Li2TiTeO6 (Pnn2): calculated and measured properties

Band gap: calculated: r2SCAN+rVV10 3.00 eV; DFT-PBE 2.42 eV; DD-r2SCANH with spin-orbit coupling 5.22 eV; DFT-HSE06 4.23 eV; DFT-r2SCAN 3.01 eV; G0W0@r2SCAN 4.86 eV | experiment: 3.67 eV